1. rhombohedral ordered Ga₀.₆Al₀.₄P₀.₄Sb₀.₆ in R3m, No. 160, biaxially strained by +1% in the (0001) plane, cell otherwise fixed: PET-OMAD-S (machine-learned potential) strain energy Es 2.232 meV/atom, direction-averaged in-plane stress σip (positive for tension) 1.399 GPa
2. SrGa3Si in I4mm: MS-PBEl (remark: doubtful) D(E) averaged from about 0.2 eV below to about 0.2 eV above EF 0.238 states/eV per atom
3. trigonal RbKPtF₆ in P312, No. 149: SevenNet-0 (machine-learned potential) (remark: without LO-TO splitting) highest optical phonon frequency at Γ 561 cm⁻¹
4. LiLa2FeO6 in R-3: HSE (remark: not the ground state; without LO-TO splitting) highest optical phonon frequency at Γ 701 cm⁻¹
5. monoclinic HfVSe₂Te₂ in P2/m, No. 10: DFT-LDA (remark: doubtful) volume per atom 23.0 Å³/atom
6. trigonal PtRh₂ in P3̄m1, No. 164: HISS+SOC D(E) averaged from about 0.2 eV below to about 0.2 eV above EF 0.940 states/eV per atom, Fermi-surface average of vF 5.284 10⁵ m/s
7. cubic YCu₂Sn in Fm3̄m, No. 225: vdW-DF2 formation energy per atom -0.26 eV/atom
8. orthorhombic ordered GdNiSi₂.₅Ge₀.₅ in Amm2, No. 38: PET-OMat-S (machine-learned potential) volume per atom 16.5 Å³/atom
9. AlB2-type ZrB₂, biaxially strained by +1% in the (101̄0) plane, cell otherwise fixed: HSE theoretical band gap 0.00 eV
10. cubic TiGa₃N₄ in Pm3̄m, No. 221: r²SCAN theoretical band gap 0.00 eV
11. orthorhombic Ta₄C₃Si in Pmm2, No. 25: SevenNet-l3i5 (machine-learned potential) (remark: doubtful: it relaxed to a cell whose proportions differ from the given one's by over 8%) GH 37.28 GPa, aggregate Young's modulus Y (VRH) 106.5 GPa, VRH Poisson's ratio 0.428, vL (polycrystal) 4.884 km/s, speed of sound (shear waves, polycrystal) 1.727 km/s, θD from the mean sound velocity 248.0 K
12. monoclinic ScNbSe₄ in C2/m, No. 12: r²SCAN calculated density 4.458 g/cm³, mean nearest-neighbor separation 2.484 Å, a-axis length 15.96 Å, lattice parameter b 5.224 Å, length of lattice vector c 8.519 Å, β (conventional cell) 107.9 degrees
13. tetragonal Sc₂FeCuCo₄C₂ in I4/mmm, No. 139, 8 GPa: DFT-LDA theoretical band gap 0.00 eV
14. chalcopyrite CuGaS₂: PET-OMat-S (machine-learned potential) average lattice thermal conductivity at 300 K 8.567 W/(m·K), 300 K lattice thermal conductivity (LTC) transverse to the c axis 8.393 W/(m·K), phonon thermal conductivity along the c-axis at 300 K 8.914 W/(m·K), lattice thermal conductivity (κxx + κyy + κzz)/3 at 300 K with one isotope per element 8.618 W/(m·K); vs measured: thermal conductivity = 9.3 W/(m K) (295 K)
15. monoclinic KLa₂NbO₆ in C2/m, No. 12, (001)-plane biaxial strain: +1%: HSEsol theoretical smallest direct gap 5.264 eV, strain energy Es 2.003 meV/atom, direction-averaged in-plane stress σip (positive for tension) 2.064 GPa
16. rhombohedral TiF in R3̄m, No. 166: PBEsol+DMFT max. long-lived d moment (PM state) 0.062 Bohr magnetons, max. d-shell μ_inst 1.552 Bohr magnetons, effective mass enhancement 1.248
17. tetragonal BaFe₂C₂ in I4/mmm, No. 139, (001)-plane biaxial strain: +1.5%: MACE-MPA-0 (machine-learned potential) min. optical phonon freq. at Γ (imag. as negative) 54.80 cm⁻¹
18. rhombohedral Y₂SbSe in R3̄m, No. 166, fixed Sc₂SbSe cell: PET-OMat-S (machine-learned potential) (remark: without LO-TO splitting) highest optical phonon frequency at Γ 242 cm⁻¹
19. wurtzite CdS, under uniaxial strain of +1% in the [112̄0] direction: PET-OMAD-S (machine-learned potential) average lattice thermal conductivity at 300 K 15.00 W/(m·K), 300 K lattice thermal conductivity (LTC) transverse to the c axis 14.33 W/(m·K), phonon thermal conductivity along the c-axis at 300 K 16.35 W/(m·K), lattice thermal conductivity (κxx + κyy + κzz)/3 at 300 K with one isotope per element 15.79 W/(m·K); vs measured: unstrained CdS (P63mc): thermal conductivity = 20 W/(m K) (283 K, handbook value); unstrained CdS (greenockite, P63mc): thermal conductivity = 14 W/(m K) (in the basal plane), thermal conductivity = 16 W/(m K) (along c)
20. orthorhombic ordered ZnS₀.₅Se₀.₅ in Pmn2₁, No. 31: r²SCAN calculated density 4.759 g/cm³, mean nearest-neighbor separation 2.361 Å, a-axis length 3.908 Å, lattice parameter b 7.825 Å, length of lattice vector c 5.518 Å, ⟨d⟩ from the Zn site to its 4 NNs 2.394 Å
21. tetragonal GaAl₂As₂Sb in I4̄m2, No. 119, under uniaxial strain of +1.5% in the [100] direction: HSE theoretical smallest direct gap 1.622 eV
22. orthorhombic TaPt in Cmcm, No. 63, (010)-plane biaxial strain: -3%: r²SCAN D(E) averaged from about 0.2 eV below to about 0.2 eV above EF 0.878 states/eV per atom, Fermi-surface average of vF 4.114 10⁵ m/s, direction-averaged in-plane stress σip (positive for tension) -11.97 GPa
23. rhombohedral MgB₂GeO₆ in R3̄, No. 148, biaxially strained by +4.5% in the (112̄0) plane, cell otherwise fixed: r2SCAN+rVV10 theoretical band gap 4.76 eV
24. orthorhombic Rb₂LiBi in Cmcm, No. 63, (001)-plane biaxial strain: -2%: r²SCAN min. optical phonon freq. at Γ (imag. as negative) 38.23 cm⁻¹